Simulation summary

fluorite-type strontium chloride by GGA-PBEsol -> m_h* (harmonic average over directions) 1.010 m₀, Hill shear modulus 14.93 GPa, Hill-averaged Young's modulus 39.62 GPa, elastic stiffness constant C11 72.84 GPa, elastic stiffness constant C12 20.85 GPa, elastic stiffness constant C44 10.11 GPa; vs experiment: shear modulus 14.34 GPa (fluorite, single crystal, 300 K, isotropic Hill average from single-crystal elastic constants, ultrasonic pulse), C11 70.2 GPa, C12 16 GPa (fluorite, single crystal, 300 K, ultrasonic), C44 9.72 GPa (195 K, ultrasonic pulse echo)
KMgH₃ (potassium magnesium hydride) (Pm3̄m), uniaxial [111] strain of -2.25%, laterally clamped by PBE+D3(BJ) -> m_h* (harmonic average over directions) 0.680 m₀, energy difference ΔE with respect to the unstrained lattice 2.049 meV atom⁻¹, axial stress under uniaxial loading (tensile positive) -2.224 GPa
tetragonal barium peroxide, at a pressure of 7.5 GPa by GGA-PBEsol -> m_h* (harmonic average over directions) 2.552 m₀
zinc-blende beryllium telluride by PBE+D4 -> m_h* (harmonic average over directions) 0.278 m₀
CaF2 (Fm-3m), at 2 GPa by PBE+D3(BJ) -> m_h* (harmonic average over directions) 1.925 m₀
Ga2AlAs3 (I-4m2) by GGA-PBE -> m_h* (harmonic average over directions) 0.135 m₀
SrS (Fm-3m), on the lattice of BaS by revTPSS -> m_h* (harmonic average over directions) 0.601 m₀
B3 aluminum antimonide, [111] axis strained uniaxially by +2.25% by GLLB-SC -> m_h* (harmonic average over directions) 0.216 m₀; vs experiment: unstrained AlSb (F-43m): hole mass 0.4 m_e (mean value)
GaAl3As4 (P-43m), on the lattice of InAl3As4 by GGA-PBEsol -> m_h* (harmonic average over directions) 0.165 m₀
TiRuAl₂ (F4̄3m) by r2SCAN+SOC -> m_h* (harmonic average over directions) 0.634 m₀
GeSi₃ (P3m1), +0.8% isotropic strain within the (0001) plane by GGA-PBEsol (remark: doubtful: the gap is so narrow that the bands may be inverted) -> m_h* (harmonic average over directions) 0.193 m₀
rock-salt strontium selenide, [001] axis strained uniaxially by +0.75% by WC -> m_h* (harmonic average over directions) 0.405 m₀
ZnSiN₂ (zinc silicon nitride) (P3m1), +2% isotropic strain within the (0001) plane by mBJ -> m_h* (harmonic average over directions) 0.825 m₀
YAlN₂ (P3m1) by GGA-PBEsol -> m_h* (harmonic average over directions) 1.957 m₀, Hill shear modulus 42.27 GPa, Hill-averaged Young's modulus 115.1 GPa, elastic stiffness constant C11 199.6 GPa, elastic stiffness constant C12 93.21 GPa
hafnon (hafnium silicate) by GGA-PBEsol -> m_h* (harmonic average over directions) 2.322 m₀
ScAlN₂ (R3m), with the lattice vectors of GaAlN₂ by rSCAN (remark: doubtful) -> m_h* (harmonic average over directions) 3.403 m₀
zinc-blende ZnSe (F-43m), -2% uniaxial strain along [001] by GGA-PBE -> m_h* (harmonic average over directions) 0.206 m₀, energy difference ΔE with respect to the unstrained lattice 1.363 meV atom⁻¹, axial stress under uniaxial loading (tensile positive) -0.896 GPa; vs experiment: unstrained ZnSe (F-43m): hole mass 0.6 m_e (density-of-states)
CaCl₂ (calcium chloride) (Fm3̄m) by rSCAN -> m_h* (harmonic average over directions) 0.962 m₀
α-Zr₂N₂S by GGA-PBE -> m_h* (harmonic average over directions) 0.419 m₀
MgGeN₂ (magnesium germanium nitride) (R3̄m), -1.5% isotropic strain within the (0001) plane by GGA-PBEsol -> m_h* (harmonic average over directions) 0.672 m₀, Hill shear modulus 167.6 GPa, Hill-averaged Young's modulus 401.6 GPa, elastic stiffness constant C11 511.9 GPa, elastic stiffness constant C12 133.6 GPa
NaCl-type cesium iodide by GGA-PBEsol -> m_h* (harmonic average over directions) 1.123 m₀, Hill shear modulus 4.45 GPa, Hill-averaged Young's modulus 11.64 GPa, elastic stiffness constant C11 24.97 GPa, elastic stiffness constant C12 2.59 GPa; vs experiment: CsI (CsCl type, Pm-3m): shear modulus 7.37 GPa (286 K, Hill average of single-crystal elastic constants, ultrasonic pulse); CsI (Pm-3m): Young's modulus 18 GPa
KZnP (P6̄m2), with the lattice vectors of KZnAs by WC -> m_h* (harmonic average over directions) 0.206 m₀
Li₂O (lithium oxide) (Fm3̄m), -2% isotropic strain within the (001) plane by GGA-PBEsol -> m_h* (harmonic average over directions) 1.315 m₀, energy difference ΔE with respect to the unstrained lattice 4.658 meV atom⁻¹, mean in-plane stress σ_∥ (positive = tensile) -4.800 GPa
zinc-blende aluminum arsenide (F4̄3m), +2% isotropic strain within the (111) plane by GGA-PBE -> m_h* (harmonic average over directions) 0.223 m₀, energy difference ΔE with respect to the unstrained lattice 8.649 meV atom⁻¹, mean in-plane stress σ_∥ (positive = tensile) 2.842 GPa